Computed values

| crystal | space group | case | method | remark | result | experiment |
|---|---|---|---|---|---|---|
| rock salt potassium fluoride | - | - | GW (G0W0 from PBE) | - | calculated Eg^dir 9.817 eV | band gap 10.7 eV (rocksalt) |
| KZnAs | P63/mmc | - | PET-OMAD-S (machine-learned potential) | without LO-TO splitting | maximum zone-center phonon frequency (no LO-TO splitting) 242 cm⁻¹ | - |
| marcasite-type iron diselenide | Pnnm | - | TASK | - | calculated bandgap 0.84 eV | band gap 1.0 eV (orthorhombic) |
| layered LiRhO2 | - | biaxial ε∥ = -3%, (0001) plane | PBE | - | E(ε) − E(0) 15.73 meV per atom; average in-plane stress (tensile positive) -8.576 GPa | - |
| Na2HgO2 | I4/mmm | - | r²SCAN | - | average electron effective mass 0.66 m₀ | - |
| rock salt zinc telluride | - | - | PBEsol | - | crystallographic density Dx 7.075 g/cm^3; avg. NN distance rNN 2.829 Å; a-axis length 5.658 Å; d_min(Zn–any atom) 2.829 Å | ZnTe (F-43m): density 5.51 g/cm³ (300 K) |
| zinc blende boron nitride | - | - | PBEsol on HSE06 bands with spin–orbit coupling | - | direction-averaged μe at 300 K 1053 cm2/V·s; Tr(μh)/3 at T = 300 K 322.3 cm2/V·s | electron mobility 200 cm²/(V s) (zincblende, n-type, highest achieved, donor density 6e16 cm-3), hole mobility 500 cm²/(V s) (cubic, 300 K, p-type, acceptor concentration 5e18 cm-3) |
| sphalerite zinc selenide | - | at a pressure of 0.5 GPa | AM05 | - | average volume per atom 22.2 A^3/atom | ZnSe (F-43m) at ambient pressure: volume 22.76 Å³/atom (diffraction) |
| IrRh | P4/mmm | - | PET-OMAD-S (machine-learned potential) | - | transverse acoustic velocity vT in polycrystalline form 3.489 km s⁻¹; θD from the mean sound velocity 480.3 K | - |
| TiTa2VC4 | P4/mmm | - | PBE | - | E_f -0.68 eV atom⁻¹ | - |
| ordered Hf0.5Ti1.5AlC | P3m1 | - | PBEsol | - | bulk modulus K 143 GPa | - |
| YB6 | Pm-3m | - | PBEsol | - | average volume per atom 9.7 A^3/atom | - |
| cristobalite-like boron phosphate | - | biaxial ε∥ = +0.5%, (001) plane | r²SCAN | doubtful | hole effective mass mh* harmonically averaged over directions 3.646 m₀ | - |
| ordered Al0.5Ga0.5P | P-4m2 | - | PBEsol | - | E_f -0.49 eV atom⁻¹ | - |
| AuIn2 | Fm-3m | biaxial ε∥ = +3%, (111) plane | PBE | without LO-TO splitting | maximum zone-center phonon frequency (no LO-TO splitting) 108 cm⁻¹ | - |
| lithium oxide | Fm-3m | - | PBEsol | - | a-axis length 4.586 Å; crystallographic density Dx 2.058 g/cm^3; avg. NN distance rNN 1.986 Å | a = 4.627 Å (diffraction), density 2013 kg/m³, or 2.013 g/cm³ (298 K) |
| PbZnS2 | P-4m2 | - | RPBE | doubtful | hole effective mass mh* harmonically averaged over directions 0.655 m₀ | - |
| α-sodium cobalt oxide | - | biaxial ε∥ = -0.5%, (0001) plane | PET-OMAD-S (machine-learned potential) | - | average volume per atom 9.2 A^3/atom | - |
| ordered ZnS0.5Se0.5 | P-4m2 | - | Stillinger-Weber (force field) | - | average volume per atom 21.5 A^3/atom | - |
| MgZn2Te3 | I-4m2 | - | vdW-DF-C09 | - | calculated Eg^dir 1.498 eV | - |
| TiInN2 | P4/nmm | 2/2 superlattice | PBE | - | DOS within ~0.4 eV of EF 0.268 states/eV per atom | - |
| wurtzite zinc sulphide | - | - | PBEsol | - | θD from the mean sound velocity 352.6 K | ZnS (cubic, F-43m): Debye temperature 315 K (300 K) |
| cubic aluminum phosphide | - | at a pressure of 6 GPa | HSE06 | - | calculated bandgap 2.19 eV | AlP (zincblende, F-43m) at ambient pressure: band gap 2.42 eV (300 K, indirect) |
| NiCuAl2 | P4/mmm | - | PBEsol | - | lowest q = 0 optical phonon frequency ν_opt (minus sign if imaginary) 152.5 cm⁻¹; phonon-induced electrical resistivity parallel to the basal plane at 300 K 5.857 uOhm cm; c-axis electron-phonon resistivity at 300 K 6.422 uOhm cm; electron-phonon coupling constant λ 0.236; electron mean free path (EMFP) at 300 K 21.75 nm | - |
| hcp zirconium | - | - | PBE | - | DOS within ~0.2 eV of EF 1.026 states/eV per atom; mean Fermi speed 3.265 10⁵ m/s | - |
| wurtzite boron phosphide | - | biaxial ε∥ = -1%, (0001) plane | PET-OMAD-S (machine-learned potential) | without LO-TO splitting | maximum zone-center phonon frequency (no LO-TO splitting) 806 cm⁻¹ | unstrained BP (zinc blende, F-43m): highest zone-centre phonon 794 cm⁻¹ (300 K, Raman scattering) |
| hcp Ru | P63/mmc | - | PBEsol | - | DOS within ~0.2 eV of EF 0.792 states/eV per atom; mean Fermi speed 6.592 10⁵ m/s; G_VRH 220.4 GPa; aggregate Young's modulus Y (VRH) 546.7 GPa; elastic stiffness c11 634.9 GPa; elastic stiffness c12 200.1 GPa | shear modulus 173 GPa (hcp), Young's modulus 414 GPa (annealed), C11 562.6 GPa (hcp, single crystal, 298 K), C12 188 GPa (hcp, 300 K) |
| alpha-germanium telluride | - | biaxial ε∥ = +2%, (0001) plane | PBEsol | - | average electron effective mass 0.13 m₀ | - |
| LaZn | Pm-3m | - | PBEsol | - | average volume per atom 25.1 A^3/atom | volume 26.37 Å³/atom (diffraction) |
| rock-salt NbC | Fm-3m | +1.6% biaxial strain in the (111) plane, other dimensions held | PBEsol | - | avg. NN distance rNN 2.249 Å; minimum first-shell distance around Nb 2.249 Å; longest center-to-vertex distance in the Nb coordination polyhedron 2.249 Å | - |
| Ti | P6/mmm | -1% uniaxial strain along [1-100] | PBE | - | calculated bandgap 0.00 eV | unstrained Ti (hexagonal): band gap 0 eV (a metal, no gap) |
| ZrCO4 | I4_1/amd | - | LDA | - | E_f -2.68 eV atom⁻¹ | - |